Computed values

At the HSE06 level, Al5La3O12 garnet shows a calculated energy band gap of 5.24 eV.
At the GW (G0W0@r²SCAN) level, Pt2Bi2O7 (Fd-3m) shows a calculated energy band gap of 1.97 eV.
According to DD-r²SCANH with spin-orbit coupling, tetragonal MoZnSr2O6 has a calculated energy band gap of 4.25 eV. Experiment gives MoZnSr2O6 (I4/m) a band gap of 2.7 eV (powder, diffuse reflectance).
At the HSE06 level, HfEuF7 (P21/m) shows a calculated energy band gap of 5.14 eV.
At the r²SCAN level, Ti2NbC3 (Immm) shows a calculated energy band gap of 0.00 eV.
At the r²SCAN level, HgBa2TeO6 (C2/m) shows a calculated energy band gap of 1.35 eV.
At the DD-RSH-CAM with spin-orbit coupling level, tetragonal MoBaO4 shows a calculated energy band gap of 7.44 eV. Measurements on MoBaO4 (I41/a) find an optical gap of 4.47 eV (scheelite, powder, ball-milled 30 min at 850 rpm, crystallite size 27 nm, UV-Vis absorption).
According to r²SCAN, L12 Cu3Au (Pm-3m) has a calculated energy band gap of 0.00 eV. Measurements on it find a band gap of 0 eV (a metal, no gap).
At the HSE06 level, ZrCa4N4 (P-1) shows a calculated energy band gap of 2.17 eV.
At the HSE06 with spin-orbit coupling level, CdHg2MgTe4 (I-42m) shows a calculated energy band gap of 0.82 eV.
At the HSE06 level, BiMgK (P4/nmm) shows a calculated energy band gap of 0.98 eV. In experiments on it, the band gap is 0.02 eV (single crystal, 5.2 K, scanning tunnelling spectroscopy).
At the r²SCAN level, CsCl-type AlRh shows a calculated energy band gap of 0.00 eV.
At the GW (G0W0@HSE06) level, Bi2Ba2O5 (P21/c) shows a calculated energy band gap of 3.59 eV.
At the HSE06 level, CaCN2 (R-3m) shows a calculated energy band gap of 4.82 eV.
According to r²SCAN, BiIn2As (I-42d) has a calculated energy band gap of 0.00 eV.
At the r²SCANh level, Pd15Cu4Cd (P4/mmm) shows a calculated energy band gap of 0.00 eV.
At the HSE06 level, columbite-type V2NiO6 shows a calculated energy band gap of 3.28 eV.
According to r²SCAN, Pd5NaSi2 (Immm) has a calculated energy band gap of 0.00 eV.
At the DD-RSH-CAM level, Al2SiS (I-42d) shows a calculated energy band gap of 1.85 eV.
According to HSE06, TiSb12O20 (I23) has a calculated energy band gap of 3.41 eV.
According to r²SCAN+U, V4RbO8 (C2/m) has a calculated energy band gap of 0.38 eV.
At the r²SCAN level, Ti4Os5Al (P4/mmm) shows a calculated energy band gap of 0.00 eV.
According to HSE06, Ca2PN3 (Cmce) has a calculated energy band gap of 3.90 eV.
At the r²SCAN level, AlMg3 (Pm-3m) shows a calculated energy band gap of 0.00 eV.